First-principles data

- α-PbO2-type magnesium dihydride: HSE06 calculated smallest direct gap 4.892 eV
- tetragonal BiVO₄ (bismuth orthovanadate) [P4/nbm, tetragonal]: B3LYP calculated smallest direct gap 2.622 eV
- monoclinic MgZn₃SSe₂Te [Pm, monoclinic]: rSCAN calculated smallest direct gap 1.041 eV
- KLaHfPbO6 [F-43m]: HSEsol calculated smallest direct gap 4.338 eV
- BiPO4 [Cmcm], +2.25% biaxial strain in the (010) plane, other dimensions held: HSE06@PBE calculated smallest direct gap 5.513 eV
- tetragonal SnMgO₂ [P4mm, tetragonal], under 8 GPa: LDA calculated smallest direct gap 1.262 eV
- HfTiO4 [Cmmm]: HSEsol calculated smallest direct gap 3.847 eV
- hexagonal boron nitride, under 1.5 GPa: r²SCAN calculated smallest direct gap 4.005 eV [experiment: BN (hexagonal (layered), P63/mmc): smallest direct gap = 6.42 eV (film, 300 K, photocurrent excitation spectroscopy)]
- trigonal MgZn₂O₃ [P3m1, trigonal]: mBJ calculated smallest direct gap 3.050 eV [experiment: MgZn2O3 (alloy, P63mc): band gap = 3.99 eV (film, optical transmission)]
- hexagonal LiCaP [P6̄2m, hexagonal]: GW (G₀W₀@PBE) calculated smallest direct gap 2.548 eV
- orthorhombic MgCdHF₃ [Cmcm, orthorhombic], under 12 GPa: PBE0@PBE calculated smallest direct gap 7.827 eV
- trigonal Mg₃CdZn₂Se₆ [P3m1, trigonal], +2.25% shear deformation between [11̄00] and [0001]: HSE06@PBE calculated smallest direct gap 2.049 eV
- monoclinic AgCu₅I₆ [Pm, monoclinic], +0.75% uniaxial deformation along [010]: PBE calculated smallest direct gap 1.047 eV
- GeSc2Se4 [I-4m2]: LDA calculated smallest direct gap 0.488 eV
- Sn6SiO8 [P63mc], -2.4% biaxial strain in the (0001) plane, other dimensions held: PBEsol calculated smallest direct gap 1.287 eV
- LaScAl2O6 [Imm2], at 4.5 GPa: PBE0 calculated smallest direct gap 6.255 eV
- cubic Pb₂ZrSnO₆ [Fm3̄m, cubic], under 7.5 GPa: AM05 calculated smallest direct gap 2.553 eV
- MgSnSi2O7 [C2]: PBE calculated smallest direct gap 3.302 eV
- monoclinic AsSb₃Se₃Te₃ [Cm, monoclinic]: HSE06 (remark: doubtful: the step to a band edge, which was taken from another method's bands, may not hold here) calculated smallest direct gap 0.455 eV
- monoclinic BaNCTeCl [P2₁/m, monoclinic]: HSE06@PBE calculated smallest direct gap 3.545 eV
- Tl4Ga4SSe7 [P3m1]: r²SCAN+D4 calculated smallest direct gap 0.398 eV
- cubic BZO [Pm3̄m, cubic], initialized in the R3m phase: LDA calculated smallest direct gap 3.274 eV [experiment: smallest direct gap = 4.86 eV (cubic perovskite, UV-visible transmittance)]
- In2AlGaN4 [P3m1]: HSE06@PBE calculated smallest direct gap 1.704 eV
- orthorhombic Ba₂TiSnO₆ [Amm2, orthorhombic]: LDA calculated smallest direct gap 2.523 eV
- rhombohedral BaAl₂HfO₆ [R32, rhombohedral], under 4 GPa: HSE06@PBE calculated smallest direct gap 5.071 eV
- rhombohedral Ga₂TeSe [R3m, rhombohedral]: PBE+D3 calculated smallest direct gap 0.428 eV [experiment: GaTe0.5Se0.5 (alloy, monoclinic, C2/m): band gap = 1.8 eV (nanostructure, photoluminescence)]
- orthorhombic CdHgZnSe₃ [Imm2, orthorhombic], -2.25% uniaxial deformation along [100]: PBEsol+D3(BJ)+U (remark: doubtful: the gap is so narrow that the bands may be crossed or inverted) calculated smallest direct gap 0.062 eV
- tetragonal PbCdGeS₄ [I4̄, tetragonal], biaxially strained by -1.2% in the (001) plane: HSE06@PBE calculated smallest direct gap 3.082 eV
- Zn2V2O7 [C2/m], on the lattice of Zn2P2O7: HSE03 calculated smallest direct gap 3.573 eV
- Sb₂SeTe₂, freestanding sheet: HSE06@PBE calculated smallest direct gap 1.254 eV
- orthorhombic SnSi₂O₆ [C222, orthorhombic], biaxially strained by +3% in the (100) plane: HSE06@PBE calculated smallest direct gap 4.674 eV
- orthorhombic BaCaTi₂O₆ [Amm2, orthorhombic]: PBEsol calculated smallest direct gap 2.709 eV